Crystal, Symmetry, Method, Remark, Result, measured
SrVF6, R-3, r2SCAN+rVV10, the magnetic order is undecided, total magnetic moment per atom 0.12 μ_B/atom, -
ThVO3, Pnma, r2SCAN+U, -, calculated minimum direct energy gap 2.16 eV, -
Cd2InTaO6, P2_1/c, hybrid DFT (HSE06), -, calculated band gap 3.77 eV, -
Ta3ReS6, Pm, DFT (r2SCAN), -, incompressibility 103 GPa, -
RbLu2ScO5, P-6m2, hybrid DFT (HSE06), -, calculated band gap 4.67 eV, -
Ca2Be3O5, P-42_1m, DFT (r2SCAN), -, atomic volume 11.2 Å³/atom, -
MnFeSn, P4/nmm, DFT (r2SCAN), -, ΔE_f 0.07 eV atom⁻¹, -
Mg3MoO6, R3, DFT (r2SCAN), -, ρ 4.20 g cm⁻³; energy relative to competing phases 44 meV atom⁻¹; atomisation energy per atom 5.42 eV atom⁻¹, -
PaOCl3, C2/m, r2SCAN+rVV10, -, total magnetic moment per atom 0.00 μ_B/atom, -
LaLuAl2O6, R3, DFT (r2SCAN), -, ρ 7.32 g cm⁻³; energy relative to competing phases 58 meV atom⁻¹; atomisation energy per atom 6.81 eV atom⁻¹, -
L12 Ni3Pd, -, DFT (r2SCAN), -, largest atom-resolved magnetic moment 0.88 Bohr magnetons; magnetisation μ_0M 0.67 T; spin polarization ratio at the Fermi energy (absolute value) 78 %; energy by which FM order is favored over the best competing order 95 meV per magnetic atom, "Ni0.75Pd0.25 (alloy, Fm-3m): saturation moment per atom = 0.59 μB"
WRe2Al, Fm-3m, DFT (r2SCAN), -, ΔE_f -0.18 eV atom⁻¹, -
CsLuS2, I-42d, hybrid DFT (HSE06), -, ΔE_f -1.82 eV atom⁻¹, -
LiYCo2Ni2, Imm2, DFT (r2SCAN), -, total magnetic moment per atom 0.60 μ_B/atom, -
Tl3BSe3, P2_1/m, r2SCAN+rVV10, -, calculated minimum direct energy gap 1.31 eV, -
BaCeO3, Imma, DFT (r2SCAN), -, ρ 6.30 g cm⁻³; energy relative to competing phases -38 meV atom⁻¹; atomisation energy per atom 6.33 eV atom⁻¹, BaCeO3 (tetragonal): density = 6.363 g/cm³
KCaRu4As4, P4/mmm, DFT (r2SCAN), -, incompressibility 65 GPa, -
Ba4Cu3TeO12, C2/m, DFT (r2SCAN), -, ΔE_f -1.78 eV atom⁻¹, -
Hf3Os5Ga2, R-3m, DFT (r2SCAN), -, ΔE_f -0.43 eV atom⁻¹, -
La2CuAlO6, R-3, hybrid DFT (HSE06), -, atomic volume 11.2 Å³/atom, -
Ba3Nb4O13, I4/mmm, DFT (r2SCAN), -, ρ 5.84 g cm⁻³; energy relative to competing phases 103 meV atom⁻¹; atomisation energy per atom 6.49 eV atom⁻¹, -
tetragonal HfO2, -, hybrid DFT (HSE06), -, atomic volume 11.1 Å³/atom, HfO2 (P21/c): volume = 11.53 Å³/atom (diffraction)
Hf2Nb3Co5, R-3m, DFT (r2SCAN), -, total magnetic moment per atom 0.79 μ_B/atom, -
Yb3PbB, Pm-3m, DFT (r2SCAN), -, total magnetic moment per atom 0.30 μ_B/atom, -